Calculated properties

| Compound | Space group | System | Theory | Remark | Result | expt. |
|---|---|---|---|---|---|---|
| Ru5NiGe3Si3 | Imm2 | uniaxial [010] strain of +1.6% | r2SCAN | - | lattice constant a 4.153 Å; lattice constant b 12.77 Å; lattice constant c 5.864 Å; density 9.252 g/cm³; mean distance to the nearest neighbour 2.532 Å; shortest distance from Si to its first shell of neighbours 2.528 Å | - |
| SnSSe | C2/m | - | PBE+D3(BJ) | - | lattice constant a 13.48 Å; lattice constant b 3.758 Å; lattice constant c 6.490 Å; density 5.252 g/cm³; mean distance to the nearest neighbour 2.636 Å; β of the conventional cell 117.9 ° | - |
| Li2TaNbO6 | R3 | 100% unlike-species pairs, R3 ordering | PBE | - | lattice constant a 5.189 Å; lattice constant c 13.96 Å; density 5.874 g/cm³; mean distance to the nearest neighbour 1.940 Å | - |
| RbMnBr3 | P63/mmc | FM | PBE | - | lattice constant a 7.634 Å; lattice constant c 6.554 Å; density 3.817 g/cm³; mean distance to the nearest neighbour 2.920 Å | RbMnBr3 (CsNiCl3 type, P63/mmc): density 4 g/cm³ (X-ray diffraction); RbMnBr3 (P63/mmc): a = 7.462, c = 6.543 Å (diffraction) |
| Mg2GeSiO6 | R3 | under biaxial strain of -2% in the (0001) plane | PBEsol | - | lattice constant a 4.765 Å; lattice constant c 13.80 Å; density 4.504 g/cm³; mean distance to the nearest neighbour 1.835 Å; shortest distance from Si to its first shell of neighbours 1.759 Å; longest distance from Si to its first shell of neighbours 1.830 Å | - |
| rutile VO2 | - | uniaxial [001] strain of -0.5% | PBEsol | - | lattice constant a 4.546 Å; lattice constant c 2.793 Å; density 4.773 g/cm³; mean distance to the nearest neighbour 1.904 Å; shortest distance from O to its first shell of neighbours 1.904 Å; longest distance from O to its first shell of neighbours 1.919 Å | unstrained VO2 (C4 (rutile type), P42/mnm): density 4.65 g/cm³; unstrained VO2 (tetragonal, P42/mnm): a = 4.549 Å |
| L10 MnNi | P4/mmm | at 12 gigapascals | PBE | doubtful: the run may have ended in a false, metastable or unconverged electronic or spin state | lattice constant a 2.473 Å; lattice constant c 3.556 Å; density 8.674 g/cm³; mean distance to the nearest neighbour 2.473 Å; shortest distance from Mn to its first shell of neighbours 2.473 Å; longest distance from Mn to its first shell of neighbours 2.494 Å | MnNi (P4/mmm) at ambient pressure: a = 2.61, c = 3.49 Å (diffraction) |
| Mn8AgO13 | R-3 | - | PBE+U | - | lattice constant a 7.821 Å; lattice constant c 14.29 Å | - |
| MnP-type ZrTe | Pnma | uniaxial [100] strain of +1% | PBE | - | lattice constant a 7.484 Å; lattice constant b 3.770 Å; lattice constant c 6.974 Å; density 7.387 g/cm³; mean distance to the nearest neighbour 2.886 Å; shortest distance from Zr to its first shell of neighbours 2.886 Å | ZrTe (Pnma): a = 7.391, b = 3.772, c = 6.943 Å (293 K, diffraction, on the paper's own axes) |
| In2ScAlN4 | Cm | uniaxial [100] strain of -2% | r2SCAN | - | lattice constant a 12.21 Å; lattice constant b 3.431 Å; lattice constant c 5.925 Å; density 5.373 g/cm³; mean distance to the nearest neighbour 2.005 Å; shortest distance from Sc to its first shell of neighbours 2.047 Å | - |
| Y6ScInN8 | C2/m | - | r2SCAN | - | lattice constant a 22.24 Å; lattice constant b 3.416 Å; lattice constant c 5.927 Å; density 5.965 g/cm³; mean distance to the nearest neighbour 2.387 Å; β of the conventional cell 95.35 ° | - |
| Na2V2O5F2 | C2/c | - | PBE+U | - | lattice constant a 14.84 Å; lattice constant b 8.716 Å; lattice constant c 6.452 Å; β of the conventional cell 97.80 ° | - |
| Mo3ReS4Se4 | P-6m2 | +1% biaxial strain in the (0001) plane | PBE+D3(BJ) | - | lattice constant a 3.261 Å; lattice constant c 24.45 Å; density 6.773 g/cm³; mean distance to the nearest neighbour 2.456 Å; shortest distance from S to its first shell of neighbours 2.390 Å; longest distance from S to its first shell of neighbours 2.417 Å | - |
| MoN | P63/mmc | - | PBE | - | lattice constant a 2.858 Å; lattice constant c 11.39 Å; density 9.064 g/cm³; mean distance to the nearest neighbour 2.164 Å; shortest distance from N to its first shell of neighbours 2.148 Å; longest distance from N to its first shell of neighbours 2.211 Å | MoN (hexagonal): density 9.2 g/cm³ (298 K) |
| NaNi2P2O8 | P21/c | - | PBE+U | - | lattice constant a 4.956 Å; lattice constant b 10.24 Å; lattice constant c 7.613 Å; β of the conventional cell 128.9 ° | - |
| LaCuNCl | R3m | at 6 gigapascals | PBE | - | lattice constant a 3.879 Å; lattice constant c 19.86 Å; density 4.850 g/cm³; mean distance to the nearest neighbour 2.013 Å; shortest distance from La to its first shell of neighbours 2.339 Å; longest distance from La to its first shell of neighbours 2.339 Å | - |
| MgHfO3 | I4/mcm | - | PBE | - | lattice constant a 5.579 Å; lattice constant c 7.976 Å; density 6.710 g/cm³; mean distance to the nearest neighbour 2.108 Å | - |
| HfNb2MoSi4 | Pmmm | at 10 gigapascals | PBEsol | - | lattice constant a 3.492 Å; lattice constant b 4.512 Å; lattice constant c 7.448 Å; density 8.101 g/cm³; mean distance to the nearest neighbour 2.536 Å; mean distance from the Mo site to its 12 nearest neighbours 2.756 Å | - |
| HfSiTe | P4/nmm | uniaxial [110] strain of -1.5% | PBE+D3(BJ) | - | lattice constant a 3.611 Å; lattice constant c 9.598 Å; density 8.870 g/cm³; mean distance to the nearest neighbour 2.724 Å; shortest distance from Te to its first shell of neighbours 2.874 Å; longest distance from Te to its first shell of neighbours 2.906 Å | unstrained HfSiTe (P4/nmm): a = 3.67, c = 9.73 Å (diffraction), density 8.47 g/cm³ (calculated from lattice parameters) |
| Fe4CoPt5 | P4/mmm | - | PBEsol | - | lattice constant a 2.676 Å; lattice constant c 18.62 Å; density 15.66 g/cm³; mean distance to the nearest neighbour 2.650 Å | - |
| Bi2Co2Al2O9 | Pbam | - | PBE+U | - | lattice constant a 7.709 Å; lattice constant b 8.148 Å; lattice constant c 5.807 Å | - |
| Al4As3Sb | Cm | - | PBE | - | lattice constant a 13.73 Å; lattice constant b 4.144 Å; lattice constant c 7.173 Å; density 3.756 g/cm³; mean distance to the nearest neighbour 2.504 Å; β of the conventional cell 100.1 ° | - |
| Ti7CN6 | R-3m | uniaxial [0001] strain of +1.2% | PBE | - | lattice constant a 3.004 Å; lattice constant c 52.30 Å; density 5.253 g/cm³; mean distance to the nearest neighbour 2.130 Å; shortest distance from N to its first shell of neighbours 2.127 Å; longest distance from N to its first shell of neighbours 2.163 Å | - |
| WMoO6 | P21 | - | PBEsol | - | lattice constant a 3.890 Å; lattice constant b 7.520 Å; lattice constant c 7.628 Å; density 5.593 g/cm³; mean distance to the nearest neighbour 1.786 Å; β of the conventional cell 90.04 ° | - |
| Y2SrTiO6 | R32 | at 4 GPa | PBEsol | - | lattice constant a 5.772 Å; lattice constant c 14.55 Å; density 4.857 g/cm³; mean distance to the nearest neighbour 2.014 Å; shortest distance from Y to its first shell of neighbours 2.119 Å; longest distance from Y to its first shell of neighbours 2.345 Å | - |
| AlBN2 | Cm | +1% biaxial strain in the (001) plane | PBE | - | lattice constant a 11.51 Å; lattice constant b 2.702 Å; lattice constant c 4.894 Å; density 3.038 g/cm³; mean distance to the nearest neighbour 1.596 Å; shortest distance from Al to its first shell of neighbours 1.868 Å | - |
| InBSb2 | P3m1 | -0.8% biaxial strain in the (11-20) plane | PBEsol | - | lattice constant a 4.032 Å; lattice constant c 7.085 Å; density 6.089 g/cm³; mean distance to the nearest neighbour 2.420 Å; shortest distance from In to its first shell of neighbours 2.713 Å; longest distance from In to its first shell of neighbours 2.782 Å | - |
| Fe2Pt3 | R-3m | no spin | LDA | doubtful | lattice constant a 2.633 Å; lattice constant c 32.30 Å; density 17.91 g/cm³; mean distance to the nearest neighbour 2.495 Å | - |
| InGaAsSb | R3m | - | PBEsol | - | lattice constant a 4.314 Å; lattice constant c 21.12 Å; density 5.581 g/cm³; mean distance to the nearest neighbour 2.547 Å | - |
| Sn3Ge3N8 | R3 | - | PBEsol | - | lattice constant a 10.06 Å; lattice constant c 6.248 Å; density 6.245 g/cm³; mean distance to the nearest neighbour 1.894 Å; shortest distance from Sn to its first shell of neighbours 1.986 Å; longest distance from Sn to its first shell of neighbours 2.047 Å | - |
| GeSiO4 | P21/c | - | PBE | - | lattice constant a 5.169 Å; lattice constant b 4.368 Å; lattice constant c 5.168 Å; density 5.143 g/cm³; mean distance to the nearest neighbour 1.797 Å; β of the conventional cell 114.3 ° | - |
| NbRuN2 | P-6 | at 3 gigapascals | PBEsol | - | lattice constant a 5.097 Å; lattice constant c 5.694 Å; density 8.633 g/cm³; mean distance to the nearest neighbour 2.007 Å; shortest distance from Nb to its first shell of neighbours 2.122 Å; longest distance from Nb to its first shell of neighbours 2.148 Å | - |